First-principles data

NbTi3C2Si2 (space group Pmm2), biaxial ε∥ = +0.5%, (010) plane by PBEsol => lattice constant a 2.971 Å, lattice constant b 5.633 Å, lattice constant c 6.501 Å, density 4.834 g/cm³, mean distance to the nearest neighbour 2.269 Å, longest distance from Si to its first shell of neighbours 3.008 Å
RuMn3S8 (space group R-3) by PBE => formation energy -0.52 eV per atom
CuAuSn8 (space group C222) by PBE => lowest optical phonon at the zone centre (negative if imaginary) 30.82 cm⁻¹
TiMoH (space group Cm), -3% uniaxial strain along [001] by PBEsol => lattice constant a 4.824 Å, lattice constant b 3.126 Å, lattice constant c 4.423 Å, density 7.250 g/cm³, mean distance to the nearest neighbour 1.834 Å, shortest distance from Ti to its first shell of neighbours 1.862 Å
K2TaNbO6 (space group Amm2) by GW (G0W0@PBEsol) => calculated smallest direct gap 3.246 eV
V3Fe12Al (space group P-6m2) by PBE => calculated gap between filled and empty bands at the mesh's k-points, which can be wider than the band gap (0 if under 0.1 eV) 0.00 eV
NiAs-type PtSn by PBEsol => density of states at the Fermi level 0.368 states/eV per atom, mean Fermi velocity 9.801 10⁵ m/s
Ga4Al4P3As5 (space group Pm) by PBEsol => volume 21.8 Å³ per atom
BaTiO3 (space group I4/m), biaxial ε∥ = -2%, (001) plane by PBE => calculated band gap 2.71 eV [lab value: unstrained BaTiO3 (perovskite, P4mm): band gap = 3.3 eV (approximate)]
CsSr2AsCl2 (space group P-6m2) by PBEsol => hole mass (harmonic mean over directions) 0.672 m_e, shear modulus (Hill average) 13.12 GPa, Young's modulus (Hill average) 33.70 GPa, elastic constant C11 45.31 GPa, elastic constant C12 21.65 GPa
Pb3HfTi2O9 (space group P4/mmm) by LDA => calculated band gap 1.64 eV
AuCu3-type LaPb3, biaxial ε∥ = +2%, (001) plane by r²SCAN => volume 30.7 Å³ per atom [lab value: unstrained LaPb3 (Pm-3m): volume = 29.52 Å³/atom (diffraction)]
TiNi15Al4 (space group P4/mmm), biaxial ε∥ = +0.75%, (110) plane by EAM (force field) => energy relative to the unstrained cell 0.876 meV/atom, mean in-plane stress, positive in tension 1.513 GPa
Sn2GeSi2 (space group R3m), +2% (0001) biaxial strain, out-of-plane dimension fixed by GFN1-xTB (tight binding) => energy relative to the unstrained cell 9.032 meV/atom, mean in-plane stress, positive in tension 2.593 GPa
VOBr, sheet, +1% biaxial strain in its plane by PBEsol => mean distance to the nearest neighbour 2.143 Å, height between the outermost atoms 5.186 Å, shortest distance from V to its first shell of neighbours 1.966 Å, longest distance from V to its first shell of neighbours 2.076 Å
fcc Ir, at a pressure of 4.5 GPa by MEAM (force field) => volume 14.0 Å³ per atom [lab value: Ir (Fm-3m) at ambient pressure: volume = 14.15 Å³/atom (diffraction)]
W2NbAl9 (space group P-1) by r²SCAN => density of states within about 0.4 eV of the Fermi level 0.223 states/eV per atom
CuAlSSe (space group R3m), biaxial ε∥ = -2.25%, (11-20) plane by PBE (remark: without LO-TO splitting) => highest zone-center phonon frequency 511 cm⁻¹
Sr2PbO4 (space group I4/mmm), at 4 GPa by PBE => lattice constant a 4.239 Å, lattice constant c 12.60 Å, density 6.548 g/cm³, mean distance to the nearest neighbour 2.189 Å, mean distance from the Pb site to its 6 nearest neighbours 2.130 Å
EuPbTi2O6 (space group I-42m) by AM05+U => net magnetic moment 0.70 μB per atom
LaBiS2Cl2 (space group R3m), at 6 GPa by PBE => volume 24.8 Å³ per atom
InGa3Se3S (space group P3m1) by r2SCAN+rVV10 => mean electron effective mass 0.15 electron masses
cubic PbZrO3 (space group Pm-3m) by optB88-vdW (remark: doubtful) => hole mass (harmonic mean over directions) 1.652 m_e
SnGeSi (space group P3m1), uniaxially strained by -1% along [11-20] by r²SCAN => lattice constant a 4.172 Å, lattice constant c 10.26 Å, density 4.744 g/cm³, mean distance to the nearest neighbour 2.510 Å, shortest distance from Ge to its first shell of neighbours 2.409 Å, longest distance from Ge to its first shell of neighbours 2.636 Å
WMoO6 (space group I4/mmm) by LAK (remark: doubtful: it includes the strain energy of another functional's geometry) => formation energy -2.20 eV per atom
Hf2Ti2C3N (space group R3m), uniaxially strained by -0.8% along [1-100] by PET-OMAD-S (machine-learned potential) => volume 10.9 Å³ per atom
Fe5CoB6 (space group Amm2), biaxial ε∥ = +3.6%, (100) plane by PBE (remark: doubtful) => energy relative to the unstrained cell 21.09 meV/atom
Ge2STe (space group Cm), under uniaxial strain of +2.4% in the [100] direction, other dimensions fixed by PBEsol => energy relative to the unstrained cell 2.342 meV/atom, uniaxial stress, positive in tension 1.408 GPa
2H-WSe2 (space group P63/mmc) by r2SCAN+rVV10 => volume 20.8 Å³ per atom [lab value: volume = 20.26 Å³/atom (diffraction)]
TaNiGa2 (space group I4/mmm) by PBEsol => formation energy -0.01 eV per atom
Mg3P (space group Pm-3m) by r²SCAN => formation energy -0.14 eV per atom
Zn2HgSeTe2 (space group I-4m2) by PBEsol+D3 => mean electron effective mass 0.04 electron masses